cubic ZrN
functional: PBEsol
electronic density of states near the Fermi level (within about 0.2 eV): 0.328 states/eV per atom
Fermi-surface average of vF: 10.31 10⁵ m/s
Hill-averaged shear modulus GH: 160.2 GPa
aggregate Young's modulus Y (VRH): 401.3 GPa
second-order elastic constant C11: 589.5 GPa
second-order elastic constant C12: 110.6 GPa
experiment: shear modulus 159 GPa (NaCl type), Young's modulus 510 GPa (fcc), C11 471 GPa (295 K, neutron scattering), C12 88 GPa (295 K, neutron scattering)

ordered Zn0.25Cd0.75Te (P-43m, cubic)
functional: bond-order (force field)
lowest optical phonon frequency at Γ (imaginary shown as negative): 71.57 1/cm

VNbTa2Si2 (Amm2), at 6 GPa
functional: rSCAN
electronic density of states near the Fermi level (within about 0.2 eV): 0.509 states/eV per atom

ordered SnS0.5Se0.5 (Amm2, orthorhombic), -1% equibiaxial strain in (001)
functional: LDA
remark: doubtful
computed E_gap: 0.00 eV

WAg (Pm-3m, cubic)
functional: SCAN
electronic density of states near the Fermi level (within about 0.2 eV): 1.139 states/eV per atom
Fermi-surface average of vF: 3.995 10⁵ m/s

CoNiCu (I4mm, tetragonal), uniaxially strained by +0.5% along [110]
functional: PBEsol
net magnetization: 0.73 μ_B/atom

Ti2CuAl (Cmmm)
functional: PET-OMat-S (machine-learned potential)
average volume per atom: 15.3 Å3/atom

Ti3CN (R-3, rhombohedral)
functional: PBEsol
average volume per atom: 11.3 Å3/atom

hexagonal La2O3 (P-3m1, trigonal), +0.75% equibiaxial strain in (10-10)
functional: PET-OMat-S (machine-learned potential)
average volume per atom: 16.7 Å3/atom
experiment: unstrained La2O3 (Ia-3): volume 18.62 Å³/atom (diffraction)

H2SeO4 (P212121, orthorhombic), uniaxially strained by +1% along [010], zero transverse strain
functional: r2SCAN+D3(BJ)
strain-induced change in total energy: -0.083 meV/atom
uniaxial stress (tension positive): 0.472 GPa

ZnGeN2 (R3m, rhombohedral)
functional: PBEsol
lowest optical phonon frequency at Γ (imaginary shown as negative): 119.6 1/cm

Zr10Al3Sb3 (P-62m, hexagonal), -1.2% equibiaxial strain in (0001)
functional: AM05
electronic density of states near the Fermi level (within about 0.4 eV): 0.644 states/eV per atom

Pb2SnSe3 (P-3m1, trigonal), pressurized to 1 GPa
functional: r2SCAN
computed E_gap: 0.20 eV
experiment: Pb2SnSe3 (alloy, Fm-3m): band gap 0.1 eV (film, doped, 2 K, infrared Landau-level magneto-spectroscopy)

K2NiF4-type Sr2ZrO4
functional: PET-OMat-S (machine-learned potential)
average volume per atom: 15.8 Å3/atom

MnFe2Ni9 (Cmmm), +0.8% biaxial strain in the (001) plane
functional: LDA
electronic density of states near the Fermi level (within about 0.4 eV): 0.965 states/eV per atom
spin polarisation near the Fermi level: -24.06 %
largest on-site spin moment: 3.014 Bohr magnetons

NbSe2, sheet, biaxial in-plane strain ε = -0.5%
functional: GFN1-xTB (tight binding)
lowest optical phonon frequency at Γ (imaginary shown as negative): 111.9 1/cm